DFT results

- Zr<sub>2</sub>TiN<sub>3</sub> [I4/mmm]: PBEsol density 6.787 g/cm³, mean distance to the nearest neighbour 2.173 Å, lattice constant a 3.158 Å, lattice constant c 13.36 Å, mean distance from the Ti site to its 6 nearest neighbours 2.217 Å
- GaBPSb [P3m1]: GLLB-SC electron effective mass 0.31 m_e
- fluorite-type PtGa2 [Fm-3m]: WC volume 17.7 Å³/atom [measured: volume = 17.21 Å³/atom (diffraction)]
- AlBAs<sub>2</sub> [R3m], +1.6% biaxial strain in the (0001) plane: PBEsol+D3(BJ) calculated band gap 0.47 eV